| Compound | Symmetry | System | Theory | Remark | Result | observed |
|---|---|---|---|---|---|---|
| rutile MoO2 | - | input space group Pnnm, external pressure 5 GPa | DFT-LDA | doubtful: it includes the strain energy of another functional's geometry | enthalpy difference with respect to the rutile structure 0.010 meV per atom | - |
| RbYAl8 | C2/m | - | DFT-LDA | - | Rb-site bond length averaged over the 22 nearest neighbours 3.679 angstrom | - |
| Ta2NbVO10 | No. 6 | uniaxial ε_[001] = +1.5%, ε_⊥ = 0 | GGA-PBE | - | average distance from each atom to its closest neighbor 1.849 angstrom; minimum first-shell distance around Ta 1.862 angstrom; maximum first-shell bond length around tantalum 2.296 angstrom | - |
| LaBiAl2O6 | P4/mmm | - | MACE-MPA-0 (machine-learned potential) | without LO-TO splitting | highest Γ-point phonon frequency 687 cm⁻¹ | - |
| ordered W0.5Mo0.5Te2 | No. 187 | - | DFT-LDA | doubtful | orientationally averaged effective hole mass (harmonic average) 1.302 m₀ | - |
| ZrMoPCl | No. 25 | - | PBE+D3(BJ) | - | ΔE_f -0.76 eV per atom | - |
| LiCoOSe | R3m | - | HSEsol | - | calculated band gap 2.53 eV | - |
| rhombohedral MoS2 | - | ε_biax = -2% in the (0001) plane | non-SCC DFTB+LJ (tight binding) | - | calculated E_g^dir 2.513 eV | - |
| NaZnAs | No. 129 | ε_biax = +0.75% in the (001) plane | GGA-PBEsol | - | unit-cell parameter a 4.155 angstrom; length of lattice vector c 7.013 angstrom; crystal density 4.479 g/cc; average distance from each atom to its closest neighbor 2.728 angstrom; minimum first-shell distance around As 2.576 angstrom; maximum first-shell bond length around arsenic 2.576 angstrom | unstrained NaZnAs (P4/nmm): a = 4.176 Å |
| L12 Pt3Fe | No. 221 | - | GGA-PBE | not the ground state | density of states within about 0.2 eV of the Fermi energy 1.123 states/eV per atom; Fermi-surface average of v_F 3.035 10⁵ m/s; spin polarisation of the electronic states near the Fermi level -35.99 %; highest spin magnetic moment among all atomic sites 3.246 μB | ordered moment = 3.3 μB (for Fe) |
| Pb2Bi2Se5 | P-3m1 | +2% biaxial strain in the (0001) plane | GFN1-xTB (tight binding) | - | ΔE vs. the undeformed cell 5.155 meV per atom; average in-plane normal stress (+ tensile, − compressive) 1.541 GPa | - |
| GeSi2N4 | Pm | +3% uniaxial strain along [010], other dimensions held | HSE06@PBE | - | calculated band gap 4.72 eV | - |
| CdPbTe2 | P3m1 | - | GGA-PBEsol | - | frequency of the lowest Γ-point optical mode (negative values denote imaginary frequencies) 12.55 cm⁻¹ | - |
| SnCdGe2As4 | No. 8 | - | PET-OMat-S (machine-learned potential) | - | ΔE_f 0.15 eV per atom | - |
| ordered CoGa0.5Al0.5 | No. 123 | ε_biax = -1% in the (110) plane | GGA-PBE | - | unit-cell parameter a 2.871 angstrom; length of lattice vector c 5.684 angstrom; crystal density 7.606 g/cc; average distance from each atom to its closest neighbor 2.462 angstrom; minimum first-shell distance around Co 2.460 angstrom; maximum first-shell bond length around cobalt 2.496 angstrom | - |
| ZrSi | No. 194 | ε_biax = +0.8% in the (0001) plane | GGA-PBEsol | - | cell volume per atom 20.2 A^3/atom | unstrained ZrSi (Cmcm): volume = 17.49 Å³/atom (diffraction) |
| Ti8CN3 | No. 21 | ε_biax = +1.2% in the (001) plane | PET-MAD-S 1.6 (machine-learned potential) | - | ΔE vs. the undeformed cell 3.465 meV per atom; average in-plane normal stress (+ tensile, − compressive) 3.629 GPa | - |
| RuCo3Si4 | R3 | +1.8% shear strain between [1-100] and [0001] | GGA-PBEsol | - | magnetic moment per atom 0.10 μB per atom | - |
| ScNi5 | No. 191 | - | GGA-PBE | - | magnetic moment per atom 0.25 μB per atom | - |
| ordered TaSi0.5Ge0.5 | No. 47 | - | MACE-MPA-0 (machine-learned potential) | - | Voigt–Reuss–Hill shear modulus 68.68 GPa; E_Hill 185.3 GPa | - |
| CoPt2Ni | Cmmm | +0.75% biaxial strain in the (100) plane | GGA-PBEsol | not the ground state | cell volume per atom 13.0 A^3/atom | - |
| Fe2O3 | No. 167 | -3% biaxial strain parallel to (0001), zero out-of-plane strain | r²SCAN | - | magnetic moment per atom 0.40 μB per atom | unstrained Fe2O3 (α (hematite), R-3c): saturation moment per atom = 0.002 μB (in a saturating field, along perpendicular to [111], weak ferromagnetic moment of canted antiferromagnet) |
| Mo2SSe2Te | No. 156 | ε_biax = -1.5% in the (0001) plane | PBE+D3(BJ) | - | strain component in the direction normal to (0001) 0.616 % | - |
| Sr2SnTiO6 | No. 123 | initial symmetry P4/mmm | SevenNet-0 (machine-learned potential) | - | ΔE_f -2.70 eV per atom | - |